* ZnGeN2 [R3m, rhombohedral]: PBEsol (remark: without LO-TO splitting) highest phonon wavenumber at q = 0 (without LO–TO splitting) 767 cm⁻¹; vs lab value: ZnGeN2 (Pna21): highest zone-centre phonon = 785.9 cm⁻¹ (single crystal, polarized micro-Raman)
* MgZn2HgS4 [I-4, tetragonal]: PET-MAD-S 1.6+D3(BJ) (machine-learned potential) (remark: without LO-TO splitting) highest phonon wavenumber at q = 0 (without LO–TO splitting) 353 cm⁻¹
* Mg3CoO4 [Cmmm, orthorhombic]: MACE-MPA-0 (machine-learned potential) (remark: without LO-TO splitting) highest phonon wavenumber at q = 0 (without LO–TO splitting) 517 cm⁻¹
* TaCo2Cu [Fm-3m, cubic]: HSE06 (remark: without LO-TO splitting) highest phonon wavenumber at q = 0 (without LO–TO splitting) 255 cm⁻¹